Calculated properties

Sc2Si9B36C (Cm, No. 8), (20-1) surface plane, terminated by a half layer of Sc, with Si beneath, from the bulk band edges | DFT (r2SCAN) | E_vac − E_VBM 5.1 eV
high-temperature hexagonal BaAl2O4, (10-11) surface plane, terminated by a half layer of O, with O and Al beneath, from the bulk band edges | hybrid DFT (HSE06) | E_vac − E_VBM 7.3 eV
Cu2HfTe3 (C2/m), (100) surface, ending in Cu over Te, from the bulk band edges | hybrid DFT (HSE06) | E_vac − E_VBM 4.8 eV
tetragonal beta-Bi2O3, (101) surface plane, Bi-terminated, with O beneath, from the bulk band edges | DFT (r2SCAN) | E_vac − E_VBM 5.2 eV
Sr2GeO4 (P2_1/c, No. 14), (010) surface plane, terminated by a half layer of Sr, with O beneath, from the bulk band edges | DFT (r2SCAN) | E_vac − E_VBM 4.7 eV
Nb9VO25 (I-4, No. 82), (120) surface plane, O-terminated, with O, O and O beneath, from the bulk band edges | hybrid DFT (HSE06) | E_vac − E_VBM 8.7 eV
3C-GaP, (110) surface plane, GaP-terminated, with GaP beneath, from the bulk band edges | DFT (r2SCAN) | E_vac − E_VBM 5.5 eV [measured: ionisation energy 6.01 eV ((110) face)]
Lu2CdS4 (Fd-3m), (110) surface, ending in half a plane of Lu over S, from the bulk band edges | hybrid DFT (HSE06) | E_vac − E_VBM 5.9 eV